Calculated properties

formula	space group	case	method	remark	result	experiment
ScTaO4	Cmmm	-	HSE03	-	calculated lowest direct band-gap energy E_dir 3.917 eV	-
Ge1 K2 Ni1 O4	Pc, #7	-	PBE+U	-	magnetic moment 0.25 Bohr magnetons per atom	-
Cd1 H4 Zn1	Cmmm, #65	-	PBE	-	ρ 4.864 g cm⁻³; mean nearest-neighbour distance 1.870 Å; a-axis length 6.473 Å; b-axis lattice constant 6.489 Å; c 2.955 Å; mean bond length between the Cd site and its 6 nearest neighbours 2.056 Å	-
HfN	P63/mmc	at 10 GPa	PET-OMAD-S (machine-learned potential)	-	lowest zone-centre optic mode frequency (negative when imaginary) 132.4 cm-1	-
Nb1 Se4 Zr1	P-3m1, #164	-	GFN1-xTB (tight binding)	doubtful: it relaxed to a cell whose proportions differ from the given one's by over 8%	density of states within about 0.2 eV of the Fermi energy 1.121 states/eV per atom; elastic constant C11 77.10 GPa; elastic constant C12 24.06 GPa; elastic constant C13 23.16 GPa; elastic constant C33 73.49 GPa; elastic constant C44 -4.51 GPa	-
δ-Pd2Al3	P-3m1	-3% biaxial strain in the (11-20) plane	PET-OMat-S (machine-learned potential)	-	atomic volume 15.7 Å³ per atom	-
Cl1 Na3 O1	Pm-3m, #221	+2% biaxial strain in the (111) plane	LDA	-	CBM effective mass 0.35 mₑ	-
Li1 P1 S3	C2/m, #12	+1% uniaxial strain along [010]	SevenNet-l3i5+D3(BJ) (machine-learned potential)	-	energy difference ΔE with respect to the unstrained lattice 0.172 meV atom⁻¹; tension-positive uniaxial stress 0.285 GPa	-
half-Heusler TaFeSb	F-43m	-	GW (G0W0@PBE)	-	calculated band gap Eg 0.53 eV	band gap 0.53 eV (room-temperature FTIR reflectance)
Hf1 O6 Sr2 Ti1	P4/mmm, #123	+1% uniaxial strain along [100]	PBEsol	-	orientationally averaged effective hole mass (harmonic average) 1.211 mₑ; energy difference ΔE with respect to the unstrained lattice 0.945 meV atom⁻¹; tension-positive uniaxial stress 2.592 GPa	-
Mo1 Nb2 Re1 S8	Pmm2, #25	-1.6% uniaxial strain along [100]	LDA	-	calculated band gap Eg 0.00 eV	-
Mo1 Re1 S4	-	free-standing 2D crystal	PBE	-	a-axis length 3.143 Å; b-axis lattice constant 5.562 Å; mean nearest-neighbour distance 2.397 Å; thickness d from the bottommost to the topmost atom 3.266 Å; d_min(S–first shell) 2.382 Å; longest S bond length in the first coordination shell 2.465 Å	-